Simulation summary

## PbIn4AgNa (P4/nmm)
r²SCAN+rVV10 results
cell volume per atom: 25.1 A^3/atom

## KAsF6 (R-3)
r²SCAN+rVV10 results
cell volume per atom: 13.2 A^3/atom
experimental value: volume = 14.17 Å³/atom (291 K, diffraction)

## RbLiPb2Te3 (R3m)
DFT (r2SCAN) results
cell volume per atom: 35.3 A^3/atom

## Zn2BaLi6 (P-3m1)
DFT-PBEsol results
cell volume per atom: 21.6 A^3/atom

## NpTc3C (Pm-3m)
DFT (r2SCAN) results
cell volume per atom: 14.4 A^3/atom

## Be12Sc (I4/mmm)
DFT (r2SCAN) results
cell volume per atom: 9.0 A^3/atom

## AgNa2SbS3 (Cm)
DFT (r2SCAN) results
cell volume per atom: 24.0 A^3/atom

## SnNi2ThYb (Imm2)
DFT (r2SCAN) results
cell volume per atom: 20.5 A^3/atom

## rhombohedral CsGeI3
DFT (r2SCAN) results
cell volume per atom: 44.6 A^3/atom
experimental value: volume = 42.79 Å³/atom (293 K, diffraction)

## fergusonite LaNbO4 (C2/c)
DFT (r2SCAN) results
cell volume per atom: 14.0 A^3/atom
experimental value: volume = 13.95 Å³/atom (diffraction)

## NbScN2 (R-3m)
DFT (r2SCAN) results
cell volume per atom: 10.8 A^3/atom

## CuC4N3 (Fdd2)
DFT (r2SCAN) results
cell volume per atom: 22.0 A^3/atom